According to OFR2, TaPd2 (#71) (-1.5% uniaxial strain parallel to [001]) has an electronic density of states near the Fermi level (within about 0.2 eV) of 0.586 states/eV per atom, a mean carrier speed at the Fermi energy of 5.309 10⁵ m/s, an elastic strain energy of 2.908 meV atom⁻¹ and a longitudinal stress in uniaxial tension (+) or compression (−) of -4.092 GPa. At the HSE06 level, Si3C2 (#8) (ε_biax = +1.6% in the (001) plane) shows an atomic volume of 12.0 Å³ per atom. At the PBEsol level, Mg4Cu4SnSb3 (#215) shows an electronic density of states near the Fermi level (within about 0.4 eV) of 0.235 states/eV per atom, an ω_max(Γ) of the simulation cell of 240.9 cm-1 and an enthalpy of mixing ΔH_mix from the F-43m end members MgCuSn and MgCuSb of -1.092 meV atom⁻¹. At the evGW0@r2SCAN level, ZrAuAl (#216) shows a calculated energy gap of 0.99 eV. At the r2SCAN+D3(BJ)-ATM level, TiW6 (#166) shows an electronic density of states near the Fermi level (within about 0.2 eV) of 0.386 states/eV per atom. At the HSE06 level, Y3PS2 (#164) shows an electronic density of states near the Fermi level (within about 0.2 eV) of 0.297 states/eV per atom. At the PBEsol level, CoTe (P63/mmc) (remark: without LO-TO splitting) shows a maximum zone-center phonon frequency (no LO-TO splitting) of 244 cm-1. According to r2SCAN, TiHf2Ga (#123) (remark: doubtful) has a mean carrier speed at the Fermi energy of 2.636 10⁵ m/s. According to r2SCAN, Ti3AsN2 (P63/mmc) has a phonon-limited basal-plane resistivity at room temperature of 50.98 μΩ·cm, a phonon-limited resistivity along the c axis at room temperature of 36.38 μΩ·cm, an electron-phonon coupling strength λ of 0.896 and an electron mean free path at room temperature of 2.571 nm. At the LDA level, Sc2AlN3 (#11) shows a calculated E_g^dir of 0.330 eV. According to rVV10, stannous chloride (#12) has a frequency of the lowest Γ-point optical mode (negative values denote imaginary frequencies) of 19.80 cm-1. According to r2SCAN, LiHTe (#11) (remark: doubtful: it relaxed to a cell whose proportions differ from the given one's by over 8%) has an electron effective mass m* of 0.43 mₑ. According to r2SCAN, CaC2N2Se2 (#15) (+1.2% uniaxial strain parallel to [010]) (remark: without LO-TO splitting) has a maximum zone-center phonon frequency (no LO-TO splitting) of 2073 cm-1. According to rev-vdW-DF2, Y3TiN4 (#65) has an electronic density of states near the Fermi level (within about 0.2 eV) of 0.203 states/eV per atom. At the r2SCAN level, CsAu2F3 (#71) (cell parameters taken from CsAg2F3) shows an average distance from each atom to its closest neighbor of 2.439 Å and an avg. NN distance at the Au site (5 neighbors) of 2.433 Å. At the HSE06 level, MgCu4Al (#216) (cell parameters taken from MgCu4In) shows a frequency of the lowest Γ-point optical mode (negative values denote imaginary frequencies) of 62.72 cm-1. At the LDA+SOC level, CaMgAsH (#129) (remark: without LO-TO splitting) shows a maximum zone-center phonon frequency (no LO-TO splitting) of 916 cm-1. At the PET-OMat-S (machine-learned potential) level, CaPdGa2Si (I4mm) shows an enthalpy of formation of -0.58 eV per atom. At the HSE06 level, MgZnO2 (#164) (at a pressure of 20 GPa) shows a calculated E_g^dir of 4.307 eV. Measurements on MgZnO2 (alloy, P63mc) find a band gap of 4.5 eV (film). At the HSE06 level, lithium peroxide (#12) shows an atomic volume of 8.8 Å³ per atom. Experimentally, LiO (P63/mmc) has a volume of 8.47 Å³/atom (diffraction). According to r2SCAN+D3(BJ), Cs3RbCu2AsP (#6) (remark: doubtful: it includes the strain energy of another functional's geometry) has an enthalpy of formation of -0.40 eV per atom. According to rMS-RPBEl, Mg5S2SeTe2 (R3m) has a calculated energy gap of 2.19 eV. According to PBEsol, Mg2GaSi (Amm2) (remark: without LO-TO splitting) has a maximum zone-center phonon frequency (no LO-TO splitting) of 336 cm-1. At the r2SCAN level, Li3MoO3F3 (R3) (+1% biaxial strain in the (0001) plane) shows an elastic strain energy of 0.930 meV atom⁻¹ and an avg. in-plane stress (+ = tension) of 1.443 GPa. According to PBEsol, W2Ni6Mg3Zn (#107) has an enthalpy of formation of -0.10 eV per atom. At the PBEsol level, Al5As4Sb (#119) shows a θ_D from elastic constants of 354.8 K. At the SevenNet-l3i5 (machine-learned potential) level, La3Zn2Sn (#123) shows a VRH shear modulus G of 13.97 GPa, a Hill-averaged Young's modulus of 38.02 GPa, an elastic stiffness constant C11 of 54.16 GPa, an elastic stiffness constant C12 of 41.74 GPa, an elastic stiffness constant C13 of 40.30 GPa and an elastic stiffness constant C33 of 55.42 GPa. According to PBEsol+D3(BJ), RbAuTe (P63/mmc) has an enthalpy of formation of -0.56 eV per atom. At the r2SCAN level, K6Hg3O (#12) (at a pressure of 2 GPa) shows a unit-cell parameter a of 14.00 Å, a lattice constant b of 7.247 Å, a cell parameter along the c axis of 6.167 Å, a theoretical density of 4.532 g cm⁻³, an average distance from each atom to its closest neighbor of 2.630 Å and a shortest Hg–neighbor distance in the first coordination shell of 2.793 Å. According to PBEsol, AlInSi2O7 (#5) has a bulk modulus K of 174 GPa. According to PBEsol, D022 TaNi3 (I4/mmm) (-3.6% biaxial strain in the (001) plane) has a calculated energy gap of 0.00 eV. According to PBEsol, NaLi2Se9 (#44) has a bulk modulus K of 28 GPa.